With HSE06@PBE, we obtain for ZnS (zinc sulfide) in P6_3mc, hexagonal (initial space group P63mc, form 1) a calculated direct gap E_g,dir of 3.319 eV. In the lab, ZnS (sphalerite, F-43m) shows a band gap of 3.7 eV (0 K).

With GW (G0W0@PBE), we obtain for tetragonal HfO2 a calculated direct gap E_g,dir of 6.368 eV. In the lab, HfO2 (monoclinic, P21/c) shows a smallest direct gap of 5.61 eV (powder, 300 K, diffuse reflectance).